| Crystal | Space group | Case | Theory | Remark | Volume [Å³ per atom] | observed |
|---|---|---|---|---|---|---|
| Cu₃SeS | R3, #146 | - | DFT (LDA) | - | 14.9 | - |
| In₂SnS | I-42d, #122 | - | DFT-r2SCAN | - | 31.1 | - |
| Li₂CdTi₆C₃ | Cm, #8 | - | DFT-HSE06 | - | 14.8 | - |
| CuZn₂Ge | Pmm2, #25 | - | PET-OMAD-S (machine-learned potential) | doubtful: it relaxed to a cell whose proportions differ from the given one's by over 8% | 14.5 | - |
| Rb₂ZnCl₄ | I4/mmm, #139 | - | DFT-HSE06 | - | 29.1 | Rb2ZnCl4 (Pnma): volume 30.21 Å³/atom (diffraction) |
| ordered Sc₀.₅In₀.₂₅Ga₀.₂₅N | Amm2, #38 | - | DFT-PBEsol | - | 13.8 | - |
| LiCa₄B₃N₆ | Im-3m, #229 | - | BEEF-vdW | - | 13.1 | volume 12.86 Å³/atom (diffraction) |
| ordered Mg₀.₅Zn₀.₅S | R3m, #160 | - | DFT-PBEsol | - | 20.8 | - |
| ordered KNaSe₀.₅Te₀.₅ | P4mm, #99 | - | DFT-r2SCAN | - | 31.9 | - |
| ordered Sn₀.₅Ge₀.₄Si₀.₁ | Imm2, #44 | at 6 GPa | vdW-DF-C09 | - | 26.4 | - |
| ordered NaBr₀.₅Cl₀.₅ | Cmmm, #65 | - | AM05 | - | 34.9 | - |
| HfTi₅C₆ | P-3m1, #164 | - | PET-OMat-S (machine-learned potential) | - | 10.6 | - |
| Ca3LaY3O9 | R3 | - | DFT-r2SCAN | - | 15.6 | - |
| YHf₂Rh₃ | P4/mmm, #123 | - | MS-B86bl | - | 18.2 | - |
| ordered YTe₀.₅S₀.₅ | R-3m, #166 | - | DFT-PBEsol | - | 24.1 | - |
| NbMnRuIr | F-43m, #216 | +0.5% biaxial strain in the (111) plane | DFT-PBEsol | - | 14.7 | - |
| Mg₃Ir₂RhGa₃ | P-62m, #189 | - | DFT (LDA) | - | 15.0 | - |
| In₆PAs₄Sb | Pmm2, #25 | - | DFT-r2SCAN | - | 29.1 | - |
| Pd₃Mg₂In | P-3m1, #164 | - | DFT-PBEsol | - | 16.1 | - |
| MgAlGaSnAs₄ | I-4, #82 | at 3 GPa | MACE-MPA-0 (machine-learned potential) | - | 24.8 | - |
| GaVO4 | I-4 | at 2 GPa | PET-MAD-S 1.6 (machine-learned potential) | - | 15.9 | - |
| h-ScN | P6₃/mmc, #194 | - | DFT-PBEsol | - | 13.1 | ScN (Fm-3m): volume 10.94 Å³/atom (diffraction) |
| LaCu4Pd | F-43m | - | revTPSS | - | 15.0 | - |
| D022 NbNi₃ | - | - | r²SCAN+rVV10 | - | 11.9 | volume 12.14 Å³/atom (diffraction) |
| In4N2PAs | Pm | - | DFT (LDA) | - | 20.3 | - |
| Sc₃CoNi₂ | P4/mmm, #123 | - | BEEF-vdW | - | 15.8 | - |
| InAl2N3 | P-3m1 | - | DFT-PBEsol | - | 9.7 | - |
| HgNi | Pm-3m | -0.75% biaxial strain in the (001) plane | DFT-r2SCAN | - | 15.0 | unstrained HgNi (P4/mmm): volume 13.99 Å³/atom (diffraction) |
| ordered SnTe₀.₅S₁.₅ | R-3m, #166 | - | PET-OMAD-S (machine-learned potential) | - | 25.1 | - |
| ordered Ga₂Se₂.₅S₀.₅ | Cm, #8 | - | r²SCAN+D4 | - | 26.4 | - |
| In₇P₂As₄Sb | R3m, #160 | - | DFT-r2SCAN | - | 28.6 | - |
| Zn₂CdAl₂Se₆ | P1, #1 | - | SevenNet-0 (machine-learned potential) | - | 25.9 | - |